MgHg3SeS3 [Pmm2] by a fit to the RPA's screening (on r2SCAN's bands) => inverse range of the screening 1.18 Å⁻¹
GaAlN2 [Pmc21] by a search for surface states (r2SCAN) => calculated reach of empty surface states into the gap 0.52 eV, calculated reach of filled surface states into the gap 0.24 eV, calculated part of the gap that surface states fill 0.76 eV
CdZnP4 [Pc] by HSE06 => calculated least direct gap 2.44 eV
GeO2 [Fddd] by HSE06 => calculated least direct gap 5.40 eV, density 4.12 g/cm³, energy above competing phases 39 meV/atom [measured: GeO2 (phase not stated): density 4.228 g/cm³ (298 K); GeO2 (rutile, P42/mnm): band gap 4.68 eV (10 K, optical absorption)]
Rb2HfGeO5 [Cmcm] by DD-RSH-CAM with spin-orbit coupling => calculated band gap 7.33 eV
Pb3Er8Bi5Te24 [Cm] by RPBE (remark: on (001)) => double layer's capacitance in RPBE 13.6 μF/cm², potential of zero charge in RPBE 0.50 V
LiAlC (110) surface [F-43m] by r2SCAN => surface energy 1.61 J/m²
CdSnO3 [R3c] by HSE06 => calculated band gap 2.47 eV [measured: CdSnO3 (perovskite): band gap 3.0 eV]
GeS2 [Fdd2], (110) surface by r2SCAN => surface energy 0.31 J/m²
ScAl7N8 [Cm] by r2SCAN => calculated band gap 4.65 eV
Cu5Sc3In2O10 [C2221] by DD-r2SCANH with spin-orbit coupling => excess of the least direct gap over the band gap by DD-r2SCANH 0.06 eV
Cd2Zn2PSeSBr [P21] by r2SCAN => net moment 0.00 μB per atom
InAlCl4 [Pnma] by a search for other structures (HSEsol, from learned potentials' guesses) => height above the crystal of the lowest other structure that a search finds -6 meV per atom
KLaBiScO6 [Pc] by r2SCAN => net moment 0.00 μB per atom
Cr5IrTa6O24 [P2/m] by r2SCAN+U => energy of formation -2.73 eV per atom
Ga2SeS [P321], (0001) surface by r2SCAN+rVV10 => surface energy 0.10 J/m²
CaMgAl2Sn2N6 [Cm] by the study of doping limits (r2SCAN, against HSE06's band edges) => p-type doping limit above the valence-band top 1.30 eV, n-type doping limit below the conduction-band bottom 0.33 eV, lower doping limit 0.33 eV
Ti2Ru3Sb2 [R3m] by r2SCAN => energy of formation -0.65 eV per atom
ZrTiO4 [C2/c] by r2SCAN => bulk modulus 224 GPa [measured: ZrTiO4 (columbite-type (alpha-PbO2), disordered cations, Pbcn): bulk modulus 144 GPa (ceramic, 300 K, high-pressure x-ray diffraction)]
Tl2ZrSnS4 [C2/c] by r2SCAN+rVV10 => binding energy of a hydrogen-like donor 3.2 meV, orbital radius of a hydrogen-like donor 54.7 Å, static permittivity that screens a point charge 41.6
Rb2GeCl4 (010) surface [P21212] by r2SCAN+rVV10 => ionization potential 5.92 eV
SrAgCuTe2 [Pnma], H_{i} center by the study of a defect (r2SCAN, against HSE06's band edges) => defect's formation energy in mid-gap, under the growth that favours it 1.66 eV
LiZn3InS5 (111) surface [I-4] by r2SCAN+rVV10 => surface energy 0.79 J/m²
LiMg2AlF8 [P-421m], (001) surface by r2SCAN => adsorption energy of CO by the try's functional -0.41 eV, length of the adsorbed CO's bond 1.122 Å